Computed values

FeCo6 [R-3m, no. 166] ((0001)-plane biaxial strain: +1.5%, cell clamped out of plane) was studied in PBEsol, where its mean distance to the nearest neighbour equals 2.460 Å, its shortest distance from Fe to its first shell of neighbours equals 2.494 Å and its longest distance from Fe to its first shell of neighbours equals 2.505 Å.

Within PBE, TaNbCo6Al4 [Pmm2] is found to have a calculated band gap of 0.0 eV.

GeSi6 [R3m, no. 160] (biaxially strained by +1% in the (0001) plane) was studied in PBEsol, where its hole mass (harmonic mean over directions) equals 0.211 m_e, its energy relative to the unstrained cell equals 2.791 meV/atom and its mean in-plane stress, positive in tension equals 2.116 GPa.

NiSi [F-43m] was studied in PBE, where its volume equals 17 Å³/atom. As measured, NiSi (Pnma) has a volume of 12.10 Å³/atom (diffraction).

ScSn3Si4 [Pm-3m] (+1.5% biaxial strain in the (001) plane, other dimensions held) was studied in PBE, where its density of states within about 0.2 eV of the Fermi level equals 0.623 states/eV per atom, its energy relative to the unstrained cell equals 4.606 meV/atom and its mean in-plane stress, positive in tension equals 2.280 GPa.

Within PBEsol, sinoite (disilicon dinitride oxide) (biaxially strained by +3% in the (001) plane) is found to have a volume of 13 Å³/atom. When unstrained Si2N2O (Cmc21) is measured, the volume is 11.70 Å³/atom (diffraction).

C15 TaV2 was studied in r²SCAN, where its density equals 10.49 g/cm³, its mean distance to the nearest neighbour equals 2.655 Å, its lattice constant a equals 7.101 Å and its mean distance from the Ta site to its 16 nearest neighbours equals 2.976 Å. In the lab, it shows a = 7.16 Å (MgCu2 type, neutron diffraction).

Within PBEsol, a sheet of ZrTe2I2 is found to have an electron affinity of 4.3 eV.

Within rigid-ion Morse (force field), Mg2GeSnO6 [R3] is found to have a shear modulus (Hill average) of 78.97 GPa, a Young's modulus (Hill average) of 204.3 GPa, an elastic constant C11 of 328.5 GPa, an elastic constant C12 of 130.3 GPa, an elastic constant C13 of 85.15 GPa and an elastic constant C33 of 251.3 GPa.

Within r²SCAN, Hf2TiCN2 [Imm2] (+2.25% biaxial strain in the (001) plane) is found to have a longest distance from N to its first shell of neighbours of 2.296 Å and a strain normal to the (001) plane of -1.150 %.

Within PBEsol, Cd2ZnTe3 [P3m1, no. 156] (biaxially strained by -1.2% in the (0001) plane) is found to have an energy relative to the unstrained cell of 2.433 meV/atom and a mean in-plane stress, positive in tension of -0.925 GPa.

Within r2SCAN+rVV10, BaFe2HfO6 [P4/mmm] is found to have a net moment of 0.7 μB/atom.

Within PBE, HoCrP2 [P4/nmm] is found to have a lattice constant a of 3.682 Å and a lattice constant c of 9.849 Å.

Within EAM (force field), bcc metallic silver is found to have a volume of 17 Å³/atom. Experiment gives Ag (Fm-3m) a volume of 17.05 Å³/atom (293 K, diffraction).

Within PBE+U, NaBaFeF6 [P-31c, no. 163] is found to have an energy of formation of -3.3 eV/atom.

Within PBE+U, tapiolite-(Mn) (manganese(II) tantalate) (fixed MgTa2O6 cell) is found to have a net moment of 0.6 μB/atom.

TiZn [R-3m] was studied in MACE-MPA-0 (machine-learned potential), where its energy relative to the CsCl type structure equals 171.6 meV/atom.

Sn3GeSi2N8 [Pm, no. 6] (at a pressure of 4 GPa) was studied in PBEsol, where its mean electron mass equals 0.26 m_e.

Within LAK, GeSb2S4 [R3m] (+1% uniaxial strain along [0001], other dimensions held) is found to have a mean electron mass of 0.28 m_e.

TaNbN2 [P-6, no. 174] was studied in LDA (remark: doubtful: it includes the strain energy of another functional's geometry), where its energy of formation equals -1.6 eV/atom.

HfZr2N3 [P-3m1, no. 164] was studied in PBE, where its density of states within about 0.4 eV of the Fermi level equals 0.332 states/eV per atom.

Within PBE, InGaAl2N4 [P-4m2, no. 115] is found to have a density of 5.039 g/cm³, a mean distance to the nearest neighbour of 1.956 Å, a lattice constant a of 3.244 Å, a lattice constant c of 9.221 Å and a mean distance from the N site to its 4 nearest neighbours of 1.994 Å.

Within MACE-MPA-0 (machine-learned potential), In4AlN5 [R-3m, no. 166] is found to have a lowest optical phonon at the zone centre (negative if imaginary) of 72.44 cm⁻¹.

Within PBE, PbSbS2Br [C2/m, no. 12] is found to have a calculated smallest direct gap of 1.390 eV.